Computed values

[LDA] GeSnO4 (space group Cmmm), +1.5% uniaxial strain along [010] (remark: without LO-TO splitting): highest zone-center phonon = 774 cm-1
[MACE-MPA-0 (machine-learned potential)] Ag5 In1 O6 Sb1 (space group P312, #149): bulk modulus = 111 GPa
[PBEsol+D3] ordered AlAs₀.₅Sb₀.₅ (space group P3m1, #156) (remark: without LO-TO splitting): highest zone-center phonon = 363 cm-1
[r²SCAN] Co1 Mn1 Pd6 (space group P4/mmm, #123): formation energy = -0.19 eV/atom
[rev-vdW-DF2] Ni3GeO4 (space group Cm), -1% uniaxial strain along [001]: longest distance from O to its first shell of neighbours = 2.367 Å, mean transverse strain = 0.349 %
[PBEsol] W3MoS8, sheet: lattice constant a = 6.290 Å, mean distance to the nearest neighbour = 2.397 Å, height between the outermost atoms = 3.132 Å, shortest distance from Mo to its first shell of neighbours = 2.397 Å, longest distance from Mo to its first shell of neighbours = 2.397 Å
[PBE] ordered Ga₀.₅Al₀.₅N (space group P3m1, #156): density = 4.614 g/cm³, mean distance to the nearest neighbour = 1.923 Å, lattice constant a = 3.174 Å, lattice constant c = 5.146 Å, shortest distance from Ga to another atom = 1.952 Å
[PBE] Mn3 N1 Sn1 (space group P4̄m2, #115): density of states within about 0.4 eV of the Fermi level = 0.889 states/eV per atom, largest spin moment on one atom = 2.183 μB [experimental value: Mn3 N1 Sn1 (T1 tetragonal (c/a > 1)): ordered moment 3.5 μB (for Mn, Mn(III) site, approximate, preliminary data, neutron diffraction)]
[PET-OMAD-S (machine-learned potential)] In3 S3 Sb1 (space group R3c, #161): formation energy = -0.37 eV/atom
[PET-OMat-S (machine-learned potential)] Ir1 Mg3 (space group P6₃/mmc, #194), +4.5% biaxial strain in the (0001) plane: energy relative to the unstrained cell = 36.31 meV/atom, mean in-plane stress, positive in tension = 6.549 GPa
[rev-vdW-DF2] As1 Br1 Ga2 (space group R3m, #160), +0.5% biaxial strain in the (0001) plane: lowest optical phonon at the zone centre (negative if imaginary) = 36.20 cm⁻¹
[PBEsol] Pb1 S5 Sn4 (space group I4/mmm, #139), +1% uniaxial strain along [001]: energy relative to the unstrained cell = 1.005 meV/atom, uniaxial stress, positive in tension = 1.373 GPa
[MACE-MPA-0 (machine-learned potential)] ordered Mg₀.₅Zn₀.₅O (space group P3m1, #156), +4.5% shear strain between [1-100] and [11-20] (remark: without LO-TO splitting): highest zone-center phonon = 506 cm-1
[PBEsol] ordered Zr₀.₅Hf₀.₅O₂ (space group P2₁/c, #14), -0.75% uniaxial strain along [001] (remark: without LO-TO splitting): highest zone-center phonon = 780 cm-1
[CHGNet 0.3.0 (machine-learned potential)] Nb1 O6 Sr2 Ti1 (space group P4/mmm, #123), +2.25% shear strain between [110] and [001]: energy relative to the unstrained cell = 1.019 meV/atom, shear stress = 1.102 GPa
[PBEsol] Ca₃PCl₃ perovskite (remark: without LO-TO splitting): highest zone-center phonon = 276 cm-1
[PET-OMat-S (machine-learned potential)] tin carbide (SnC) (space group R3m, #160): volume = 16.7 Å³/atom
[r²SCAN] Pb3 S2 Se1 (space group I4/mmm, #139): electron effective mass = 0.17 m_e
[r2SCAN+rVV10] AlSb (space group F-43m), -1.5% biaxial strain in the (001) plane: electron effective mass = 0.30 m_e [experimental value: unstrained AlSb (zincblende, F-43m): electron mass 0.39 m_e (X minimum)]
[PBEsol] Al2 Co1 Cu1 (space group P4/mmm, #123), +2.4% uniaxial strain along [110] (remark: without LO-TO splitting): highest zone-center phonon = 371 cm-1
[PBE] O6 Te1 Tl6 (space group R3̄, #148), +0.75% uniaxial strain along [1-100]: volume = 23.5 Å³/atom
[HSEsol] neodymium aluminate perovskite (space group R3̄c, #167): theoretical band gap = 5.00 eV
[LDA] Al3V3N8 (space group P-6): volume = 12.2 Å³/atom
[GW (G0W0 from PBEsol)] GaBAs2 (space group P-4m2): theoretical band gap = 1.04 eV
[LDA] Br1 Mo1 P1 (space group P6̄m2, #187), at 3 GPa: volume = 17.0 Å³/atom
[r²SCAN] Li4 Mn3 Nb3 O16 Te2 (space group Cm, #8), -1.2% uniaxial strain along [010] (remark: not the ground state): lattice constant a = 11.01 Å, lattice constant b = 5.955 Å, lattice constant c = 10.49 Å, density = 4.748 g/cm³, mean distance to the nearest neighbour = 1.936 Å, shortest distance from Mn to its first shell of neighbours = 2.060 Å
[PBEsol] Ti3Al (space group P63/mmc), +1% uniaxial strain along [0001]: energy relative to the unstrained cell = 0.661 meV/atom, uniaxial stress, positive in tension = 1.919 GPa
[PBEsol] ordered Cd₀.₅Mg₀.₅S₀.₅Se₀.₅ (space group P3m1, #156), +1.5% biaxial strain in the (11-20) plane, other dimensions held: hole mass (harmonic mean over directions) = 0.399 m_e, energy relative to the unstrained cell = 4.053 meV/atom, mean in-plane stress, positive in tension = 1.687 GPa
[PBEsol] 2H-BaMnO3 (space group P63/mmc), +2% biaxial strain in the (10-10) plane (remark: not the ground state): volume = 13.9 Å³/atom [experimental value: unstrained BaMnO3 (P63/mmc): volume 13.54 Å³/atom (diffraction)]
[LDA] WC-type NbN (space group P-6m2): volume = 10.5 Å³/atom [experimental value: volume 10.44 Å³/atom (diffraction)]
[PBE] ordered HgS₀.₅Te₀.₅ (space group P4/mmm, #123): lowest optical phonon at the zone centre (negative if imaginary) = -27.86 cm⁻¹
[SCAN] pyrochlore Y₂Mn₂O₇: largest spin moment on one atom = 2.790 μB